DFT results

Ag2BeGeSe4 (space group I-42m) by HISS -> volume 22.9 Å³ per atom
AlB2-type ScB2 (space group P6/mmm) by HISS -> volume 9.9 Å³ per atom [measured: volume 10.08 Å³/atom (diffraction)]
chalcopyrite zinc germanium arsenide (space group I-42d), +3.6% (110) biaxial strain by GGA-PBEsol -> volume 23.6 Å³ per atom [measured: unstrained ZnGeAs2 (I-42d): volume 22.40 Å³/atom (diffraction)]
CuHfMgRu (space group F-43m) by PET-MAD-S 1.6 (machine-learned potential) -> volume 15.6 Å³ per atom
CuInY (space group P6_3/mmc) by PET-OMAD-S (machine-learned potential) -> volume 20.8 Å³ per atom
Cu3Nb2Ni3Ru3Ta (space group P-1) by GGA-PBEsol -> volume 13.0 Å³ per atom
B2GaP2Sb (space group P3m1) by vdW-DF3-opt2 -> volume 16.7 Å³ per atom
GeN2Nb4P (space group P-6m2) by GGA-PBEsol -> volume 13.5 Å³ per atom
CdPbSTe (space group Pmm2) by GGA-PBEsol -> volume 28.9 Å³ per atom
LaS4Sc3 (space group Pm-3m), +0.75% (001) biaxial strain by r²SCAN -> volume 20.4 Å³ per atom
Ga2MgSrZn (space group I-4m2), -0.75% (110) biaxial strain by GGA-PBEsol -> volume 21.2 Å³ per atom
CaGeInRh3 (space group P-6m2) by r²SCAN -> volume 18.5 Å³ per atom
CdIn2O6Zn2 (space group R3m), under 10 GPa pressure by MACE-MPA-0 (machine-learned potential) -> volume 13.1 Å³ per atom
Bi2NiPd8Pt (space group C2/m), under 3 GPa pressure by HSE -> volume 15.7 Å³ per atom
AsGaInP (space group P-4m2), -1.5% [001] uniaxial strain by HSE -> volume 24.1 Å³ per atom
MoTe4W (space group Pmm2) by rVV10 -> volume 28.9 Å³ per atom
Cd3HgTe4 (space group Pm) by r²SCAN -> volume 35.3 Å³ per atom
AlCo2Fe (space group P4/mmm) by BLYP -> volume 12.0 Å³ per atom
AsAu2PSr2 (space group P-6m2) by GGA-PBEsol -> volume 23.3 Å³ per atom
As3Cd2NSn2 (space group C2) by GGA-PBEsol -> volume 24.1 Å³ per atom
Bi2La2PSbY2 (space group P2/m), +1.2% (100) biaxial strain by GGA-PBEsol -> volume 30.5 Å³ per atom
LaMo2Si2C (space group P4/mmm) by r²SCAN -> volume 16.4 Å³ per atom
Li2TlPBr6 (space group R-3) by AM05 -> volume 30.0 Å³ per atom
Au4PdSn (space group C2/m), +1.5% (010) biaxial strain by GGA-PBEsol -> volume 17.5 Å³ per atom
Ag8ScZr (space group P4/m) by r²SCAN+SOC -> volume 17.8 Å³ per atom
half-Heusler AuBiCa by vdW-DF-cx -> volume 27.4 Å³ per atom [measured: volume 26.80 Å³/atom (diffraction)]
BaV2P2 (space group I4/mmm) by AM05 -> volume 19.1 Å³ per atom
Fe2IrRuSn4Sr2 (space group C222) by PET-OMat-S (machine-learned potential) -> volume 22.7 Å³ per atom
Ge2SiSn (space group Pmm2), -2.4% [100] uniaxial strain by DFT-LDA -> volume 23.9 Å³ per atom
SnSe (space group I4/m) by DFT-LDA -> volume 30.3 Å³ per atom [measured: SnSe (Fm-3m): volume 27.27 Å³/atom (diffraction)]
ZrSn2S3Se3 (space group P3m1) by optB88-vdW -> volume 25.2 Å³ per atom
LiNaO4Rb2Zn2 (space group Cm) by GGA-PBEsol -> volume 15.0 Å³ per atom